First-principles data

With HSE06+D3, we obtain for CGa4Cl6O (R3m) (at 1 GPa) a calculated direct gap Eg,dir of 3.689 eV.

Calculations on Cd2InSbO6 (R3) with DFT (r2SCAN) yield a direction-averaged hole mass mh (harmonic mean) of 2.407 m₀.

With hybrid DFT (HSE06), we obtain for Sr3MoO6 (P21/c) (+2% biaxial strain in the (100) plane) a calculated band gap of 3.63 eV.

Calculations on C5H5NO3S (P2_1/c) (pressurized to 6 GPa) with rVV10 yield a V/N of 8.2 Å³ per atom. In the lab, C5H5NO3S (P21/c) at ambient pressure shows a volume of 10.26 Å³/atom (298 K, diffraction).